In experiments on InN (P63mc), the volume is 15.39 Å³/atom (diffraction). When wurtzite InN (P63mc) is calculated with LDA, the V/N is 15.1 Å^3/atom.

When Fe2PdMn (P3m1) (+2% biaxial strain in the (0001) plane) is calculated with rVV10 (remark: not the ground state; doubtful), the V/N is 13.0 Å^3/atom.

When TiMo2NbCo8 (P3m1) is calculated with SevenNet-l3i5 (machine-learned potential), the elastic stiffness coefficient c44 is 51.23 GPa.

We ran EAM (force field) on CoPtAl2 (P3m1) (remark: doubtful: it relaxed to a cell whose proportions differ from the given one's by over 8%; without LO-TO splitting) and found that its highest phonon wavenumber at q = 0 (without LO–TO splitting) is 306 cm-1.

We ran PBEsol on W3Ni (Pm-3m) and found that its lowest q = 0 optical phonon frequency ν_opt (minus sign if imaginary) is 152.1 cm-1.

When NiHgSi4 (P4/mmm) (pressurized to 6 GPa) is calculated with PBE, the V/N is 16.2 Å^3/atom.

We ran HSE06 on Pb2MnHgO4 (P4/mmm) and found that its net magnetic moment μ is 0.00 μB per atom.

When Sb3Se4Br (C2/m) is calculated with SevenNet-l3i5 (machine-learned potential), the V/N is 29.8 Å^3/atom.

We ran rVV10 on WZr3Te8 (P-6m2) and found that its V/N is 30.4 Å^3/atom.

We ran PBE on TiGeO4 (Cmmm) (biaxial ε_∥ = +2%, (100) plane) and found that its elastic strain energy is 12.58 meV atom⁻¹ and its mean in-plane stress σ_∥ (positive = tensile) is 9.770 GPa.

We ran PBEsol on ordered Hf0.25Zr0.5Ti0.25O2 (C222) (uniaxially strained by +1.6% along [001], zero transverse strain) and found that its elastic strain energy is 2.862 meV atom⁻¹ and its σ (uniaxial, tension positive) is 4.213 GPa.

When Hf6ZrTaN8 (Fmm2) is calculated with MACE-MPA-0 (machine-learned potential), the incompressibility is 272 GPa.